DFT results

Q: What does PBEsol+DMFT give for La3Ni2S6 in I4/mmm?
A: The calculated electronic band gap is 0.00 eV.

Task: estimate the DFT-PBEsol result for trigonal La2STeH2 in P-3m1, trigonal (+3% strain along [1-100], no Poisson relaxation).
Answer: effective mass of electrons 0.33 m₀

Q: What does PET-OMat-S (machine-learned potential) give for BaPt2As in I-42d?
A: The atomic volume is 28.6 Å3/atom.

Q: What does MACE-MPA-0 (machine-learned potential) give for PuIr2Si2 in P4/nmm (+1.5% uniaxial strain along [110]) (remark: not the ground state)?
A: The E(ε) − E(0) is 1.206 meV/atom and the axial stress under uniaxial loading (tensile positive) is 1.474 GPa.

Q: What does DFT-PBEsol give for monoclinic ordered MgMnS1.5Se0.5 in Cm, monoclinic (remark: doubtful)?
A: The hole effective mass (harmonic mean over directions) is 1.199 m₀.

Q: What does DFT-r2SCAN give for YbPd2Pt in P4/mmm (+0.8% biaxial strain in the (001) plane)?
A: The E(ε) − E(0) is 1.145 meV/atom and the half-trace of the in-plane stress tensor (compression negative) is 1.413 GPa.

Task: estimate the PET-OMat-S (machine-learned potential) result for FeCo2PtNi4 in Pmmm.
Answer: heat of formation -0.06 eV/atom

Task: estimate the mBEEF result for cubic Kr in Fm-3m, cubic (pressurized to 8 GPa) (remark: doubtful).
Answer: hole effective mass (harmonic mean over directions) 1.087 m₀

Q: What does HSE06+D3 give for monoclinic ZrSn2PtSe8 in P2/m, monoclinic (pressurized to 3 GPa)?
A: The calculated electronic band gap is 0.56 eV.

Task: estimate the BEEF-vdW result for tetragonal LiZrCoPb in P4/nmm, tetragonal.
Answer: density of electronic states g(E) within roughly 0.4 eV on either side of the Fermi level 0.705 states/eV per atom

Task: estimate the HSE06+D3 result for monoclinic C5H13Cl3N2Cd in P21, monoclinic.
Answer: ρ 1.932 g/cm3, average distance from each atom to its closest neighbor 1.275 angstrom, a 6.975 angstrom, b 8.269 angstrom, unit-cell edge length c 9.846 angstrom and β angle of the conventional unit cell 104.4 °

Task: estimate the DFT-HSE06 result for orthorhombic YScInN3 in Imm2, orthorhombic (uniaxial strain ε = +0.75% along [001]).
Answer: calculated lowest direct bandgap 2.656 eV

Q: What does DFT-PBEsol give for tetragonal ordered MnGa0.5Al0.5 in P4/mmm, tetragonal?
A: The lowest Γ-point phonon frequency excluding acoustic modes (imaginary reported as negative) is 175.3 cm-1.

Q: What does DFT-HSE06 give for hexagonal FeS in P63/mmc, hexagonal?
A: The Hill-averaged shear modulus G_H is 84.68 GPa, the Young's modulus E in the Hill approximation is 211.1 GPa, the elastic constant C11 is 238.9 GPa, the elastic constant C12 is 90.17 GPa, the elastic constant C13 is 86.60 GPa and the elastic constant C33 is 245.6 GPa.

Q: What does LAK give for monoclinic BaAl2TiO6 in P21/c, monoclinic (pressurized to 2.5 GPa)?
A: The calculated lowest direct bandgap is 3.533 eV.

Q: What does HSE06+D3(BJ) give for triclinic C8H5ClN4 in P-1, triclinic (pressurized to 1.5 GPa)?
A: The atomic volume is 10.1 Å3/atom.
Experimentally, C8H5ClN4 (P-1) at ambient pressure has a volume of 11.48 Å³/atom (187 K, diffraction).